DFT (PBEsol) gives zinc-blende aluminum antimonide (+1% uniaxial strain along [110]) a volume of 29.3 Å³ per atom. When unstrained AlSb (F-43m) is measured, the volume is 28.86 Å³/atom (diffraction).
MACE-MPA-0 (machine-learned potential) predicts that GaNb2TiC3 (No. 160) has a volume of 12.2 Å³ per atom.
DFT-LDA gives orthorhombic LaScO3 (Pnma) (+2.4% uniaxial strain along [010]) a calculated band gap of 3.83 eV. Experimentally, unstrained LaScO3 (Pnma) has a band gap of 6.0 eV (onset of optical conductivity).
r2SCAN+SOC gives ZrScSi4 (No. 216) a density of states within about 0.2 eV of the Fermi level of 0.665 states/eV per atom.
SG4 predicts that BaPdO3 (P6322) has a calculated smallest direct gap of 1.760 eV.
DFT (PBEsol) predicts that Co6TiZr2Ge3 (No. 71) has a formation energy of -0.50 eV per atom.
DFT-LDA gives Cs3RbPd2Te4 (C2) (at 4 GPa) a volume of 31.1 Å³ per atom.
MACE-MPA-0 (machine-learned potential) gives CaRuO4 (I41/a) (+1% biaxial strain in the (001) plane) a lowest optical phonon at the zone centre (negative if imaginary) of 80.67 cm⁻¹.